Computed values

Q: What does rev-vdW-DF2 give for O3Zr (space group Cmcm, No. 63) (at a pressure of 4.5 GPa)?
A: The theoretical smallest direct gap is 2.984 eV.

Q: What does MVS give for Ca2SnTe3 (space group P-3m1, No. 164)?
A: The mean electron mass is 0.41 m_e.

Q: What does optB86b-vdW give for IrRu4Ag (space group P3m1)?
A: The volume is 14.3 Å³/atom.

Q: What does DFT-r2SCAN give for Au3Pt2 (space group R-3m, No. 166) (at a pressure of 4 GPa)?
A: The volume is 16.2 Å³/atom.

Q: What does PET-OMat-S (machine-learned potential) give for Fe4Ni5Pd4 (space group I4/m, No. 87)?
A: The shear modulus (Hill average) is 61.70 GPa, the Young's modulus (Hill average) is 165.0 GPa, the elastic constant C11 is 234.5 GPa, the elastic constant C12 is 128.2 GPa, the elastic constant C13 is 149.3 GPa and the elastic constant C33 is 201.2 GPa.

Task: estimate the DFT (LDA) result for Cu2CdO4 (space group I41/a) (+3% biaxial strain in the (001) plane).
Answer: theoretical band gap 0.23 eV

Task: estimate the DFT-PBEsol result for MnTiW2 (space group P4/nmm, No. 129).
Answer: reflectance at 589 nm 59.38 %, refractive index at 589 nm 4.178 and refractive index at 193 nm 1.075

Task: estimate the DFT-r2SCAN result for Au6BiNi (space group P4/mmm, No. 123) (fixed Pd6NiBi cell).
Answer: density of states within about 0.2 eV of the Fermi level 0.341 states/eV per atom, shear modulus (Hill average) 29.94 GPa, Young's modulus (Hill average) 86.68 GPa, elastic constant C11 297.6 GPa, elastic constant C12 265.5 GPa and elastic constant C13 265.5 GPa

Measurements on unstrained O2Sn (rutile, P42/mnm) find a band gap of 3.8 eV (powder, UV-vis-NIR diffuse reflectance).
Task: estimate the DFT-HSE06 result for O2Sn (space group Fd-3m, No. 227) (uniaxially strained by -1.2% along [110]).
Answer: theoretical band gap 3.69 eV

Task: estimate the DFT-r2SCAN result for MnNi3Co (space group I4mm).
Answer: density of states within about 0.2 eV of the Fermi level 0.642 states/eV per atom, spin polarisation near the Fermi level -55.50 % and largest spin moment on one atom 3.730 μB

Task: estimate the DFT-r2SCAN result for AlGaIn2P4 (space group R3m, No. 160).
Answer: volume 23.0 Å³/atom

Task: estimate the rVV10 result for Co2NiRu2 (space group I4mm, No. 107).
Answer: theoretical band gap 0.00 eV

Q: What does DFT (LDA) give for CsBe4As3 (space group P4/mmm)?
A: The volume is 17.7 Å³/atom.

Q: What does PBEsol+SOC give for BaIrO6Sc (space group P312, No. 149)?
A: The net moment is 0.09 μB/atom.

Q: What does mBEEF give for ClFNa (space group I4/mmm, No. 139) ((110) plane strained biaxially by +0.8%)?
A: The theoretical smallest direct gap is 2.848 eV.

Q: What does HSE06+BSE give for LuNbO4 (space group I41/amd, No. 141)?
A: The reflectance at 589 nm is 11.38 % and the refractive index at 589 nm is 2.018.

Q: What does PET-OMat-S (machine-learned potential) give for CuPdPt2Sc4 (space group R-3m, No. 166)?
A: The volume is 17.8 Å³/atom.

Task: estimate the WC result for K3NiO2 (space group P42/mnm, No. 136) (remark: doubtful: it includes the strain energy of another functional's geometry).
Answer: energy of formation -1.02 eV/atom

Q: What does SCAN+rVV10 give for AlIn5P3Sb3 (space group P3m1, No. 156)?
A: The reflectance at 589 nm is 39.02 %, the refractive index at 589 nm is 4.101, the extinction coefficient at 589 nm is 0.940, the refractive index at 193 nm is 1.004 and the extinction coefficient at 193 nm is 2.348.

Q: What does DFT-PBEsol give for CdMg2O4Zn (space group P-1, No. 2)?
A: The volume is 10.4 Å³/atom.

Q: What does DFT-r2SCAN give for Pb2S4SnZn (space group Pm, No. 6) (at a pressure of 2 GPa)?
A: The hole mass (harmonic mean over directions) is 0.510 m_e.

Task: estimate the DFT-r2SCAN result for CuLaO3 (space group R-3c, No. 167).
Answer: theoretical band gap 0.00 eV

Q: What does DFT-r2SCAN give for AlMo (space group C2/m, No. 12)?
A: The bulk modulus is 181 GPa.

Task: estimate the r²SCAN+D3(BJ) result for C7H8Se (space group P21, No. 4).
Answer: volume 10.6 Å³/atom